Calculated properties

Ge, doped with 10^20 cm⁻³ Ga, grown at 900 °C by our DFT code (r2SCAN) (remark: in holes, at the solubility limit) → log₁₀ of the upper limit on doping in cm⁻³ 20.94
trigonal CuScSe2 (P3m1) by DFT-HSE06 → calculated band-gap energy 1.56 eV
trigonal BiTeI (11-20) (P3m1) by r2SCAN+rVV10 → χ (semilocal DFT) 4.15 eV, ionization potential (semilocal DFT) 5.64 eV
CaAl2O4 (P2/m) by DFT-r2SCAN → volume 10.8 Å³/atom; vs lab value: CaAl2O4 (P21/c): volume 12.76 Å³/atom (diffraction)
Nb-doped WS2 (10^20.6 cm⁻³) grown at 1100 °C with an anion share of 0.3 by VASP (PBEsol) → log10 p (cm^-3) 20.60, decimal logarithm of the solubility in atoms per cubic centimetre 20.65, supersaturation in energy terms -0.0339 eV
tetragonal Tl2MoS4 (I-42m) by DFT-HSE06 → calculated Eg (direct) 2.26 eV
hexagonal Ir5Ga (11-20) (P6_3/mcm) by DFT-r2SCAN → surface energy σ 2.09 J m-2
Ir/Ru(0001), 160 °C, 10000 Pa by our DFT code (PBE) → lowest second-layer exchange energy 0.25 eV, activation barrier for the O + H reaction 0.94 eV, log10 of the surface cleaning time in seconds -2.73
Zr2Sn2C (R-3m) by DFT-r2SCAN → volume 19.8 Å³/atom
tetragonal NaCuTe (P4/nmm) by r2SCAN+rVV10 → formation energy per atom -0.57 eV/atom
tetragonal BaMgBiF (P4/nmm), ion: Mg, by: vacancy by the learned potential PET-MAD (on structures that it relaxed and DFT didn't) → activation energy for Mg vacancy hopping (machine-learned force field) 0.62 eV
10% GaP-alloyed GaAs:Be (N_Be = 10^16.91 cm⁻³, T_growth = 800 °C, anion share = 0.5) by our DFT code (r2SCAN) (remark: an upper limit) → log₁₀ of the charge carried by compensating defects in e per cm³ 12